PtS (P42/mmc) by HSE06 hybrid DFT -> calculated direct gap Eg,dir 1.818 eV [experiment: optical gap = 0.8 eV (300 K, direct)]
Cs2TeF4Cl2 (I4/mmm) by r2SCAN+D4 -> calculated direct gap Eg,dir 3.393 eV
monoclinic ordered Hg0.75Zn0.25Te (#6), uniaxial [100] strain of -1.2% by PBE0-1/3 -> calculated direct gap Eg,dir 1.582 eV
GaSnSe3 (P-31m), +0.75% biaxial strain in the (0001) plane by HSE06+D3(BJ) -> calculated direct gap Eg,dir 1.078 eV, energy relative to the unstrained structure 1.236 meV atom⁻¹, half-trace of the in-plane stress tensor (compression negative) 1.120 GPa
triclinic Ca2V2O7 (#2) by SOGGA11-X -> calculated direct gap Eg,dir 6.838 eV [experiment: band gap = 2.67 eV (powder, UV-visible absorption edge)]
trigonal ordered In0.5Ga0.5P0.25As0.75 (#156), at p = 6 GPa by r2SCAN+D3(BJ)-ATM -> calculated direct gap Eg,dir 0.546 eV
tetragonal HfTiN2S (#107) by GLLB-SC -> calculated direct gap Eg,dir 1.938 eV
monoclinic MgCd2PClI2 (#6) by HSE06 hybrid DFT -> calculated direct gap Eg,dir 2.369 eV
zinc-blende BN, -1.5% [111] uniaxial strain, lateral dimensions fixed by TASK -> calculated direct gap Eg,dir 10.21 eV [experiment: BN (hexagonal (layered), P63/mmc): smallest direct gap = 6.42 eV (film, 300 K, photocurrent excitation spectroscopy)]
tetragonal Li2PbGeS4 (#121), +2.4% [001] uniaxial strain, lateral dimensions fixed by DD-r2SCANH -> calculated direct gap Eg,dir 3.437 eV
calcite-type ZnCO3 by HSE06 hybrid DFT -> calculated direct gap Eg,dir 6.816 eV
tetragonal Cd2AsI (#122), lattice fixed to that of Cd2AsBr by HISS -> calculated direct gap Eg,dir 1.959 eV
orthorhombic Sr2OIBr (#46), +0.75% (100) biaxial strain by HSE06 hybrid DFT -> calculated direct gap Eg,dir 4.652 eV, energy relative to the unstrained structure 0.408 meV atom⁻¹, half-trace of the in-plane stress tensor (compression negative) 0.279 GPa
monoclinic ordered CaSn0.5Ge0.5S2 (#10) by HSE06 hybrid DFT -> calculated direct gap Eg,dir 1.780 eV
orthorhombic ordered Mg0.2Zn0.8Se0.2Te0.8 (#44) by HSE06 hybrid DFT -> calculated direct gap Eg,dir 2.299 eV
trigonal CsK2I3 (#164) by r2SCAN+SOC -> calculated direct gap Eg,dir 4.147 eV
monoclinic Al2SeSTe (#9), lattice fixed to that of Ga2SeSTe by r2SCAN+D3(BJ) -> calculated direct gap Eg,dir 3.189 eV
rutile-type SiO2 by DFT-LDA -> calculated direct gap Eg,dir 5.568 eV [experiment: optical gap = 8.75 eV (single crystal, 290 K, optical absorption threshold)]
SrMoO4 (I41/amd), on the lattice of BaMoO4 by HSE06 hybrid DFT -> calculated direct gap Eg,dir 5.429 eV
MgSc2Se2Te2 (P1) by HSE06 hybrid DFT -> calculated direct gap Eg,dir 2.764 eV
tetragonal BeHg2Zn2Se5 (#119), uniaxial [100] strain of +2.4% by HSE06 hybrid DFT -> calculated direct gap Eg,dir 1.284 eV, energy relative to the unstrained structure 2.858 meV atom⁻¹, σ (uniaxial, tension positive) 1.575 GPa
Sn2HfO4 (P42/mbc) by r2SCAN meta-GGA -> calculated direct gap Eg,dir 2.233 eV
GaAlN2 (P4/nmm) by SCAN -> calculated direct gap Eg,dir 2.838 eV
monoclinic ordered PbS0.25Te0.75 (#12), uniaxial [010] strain of -1.5% by r2SCAN meta-GGA -> calculated direct gap Eg,dir 0.998 eV
tetragonal GeSi2 (#141), at p = 0.5 GPa by TPSSh -> calculated direct gap Eg,dir 1.013 eV
B3N2Sb (R32) by SCAN0 -> calculated direct gap Eg,dir 2.550 eV
beta-Si3N4, uniaxial [0001] strain of -1% by DFT (PBEsol) -> calculated direct gap Eg,dir 4.535 eV [experiment: unstrained Si3N4 (cubic spinel, Fd-3m): band gap = 4.8 eV (powder, soft X-ray absorption and emission spectroscopy)]
trigonal AlBN2 (#156), +0.5% (0001) biaxial strain by HSEsol -> calculated direct gap Eg,dir 6.464 eV
tetragonal ordered Mg0.5Cd0.25Zn0.25Te (#115), under biaxial strain of +3% in the (110) plane, other dimensions fixed by N12-SX -> calculated direct gap Eg,dir 2.150 eV
orthorhombic LiMgGaO3 (#44) by DFT (PBEsol) -> calculated direct gap Eg,dir 3.409 eV
CoIr3Sb4Se4 (R3) by DD-r2SCANH -> calculated direct gap Eg,dir 1.704 eV
tetragonal RbBaBi (#129) by HSE06 hybrid DFT -> calculated direct gap Eg,dir 1.113 eV